First-principles data

At the HISS level, orthorhombic TaNb3AsBi3 in Pmm2, #25 shows a mean atomic volume of 21.0 Å³ per atom.

At the HSE06 level, monoclinic Ti4CuAgAl6 in C2/m, #12 shows a mean atomic volume of 15.6 Å³ per atom.

In experiments on SiP (Cmc21), the volume is 20.64 Å³/atom (293 K, diffraction). According to optB88-vdW, monoclinic SiP in C2/m, #12 has a mean atomic volume of 20.8 Å³ per atom.

According to BEEF-vdW, monoclinic MgCd2PbSSe3 in Pm, #6 has a mean atomic volume of 30.6 Å³ per atom.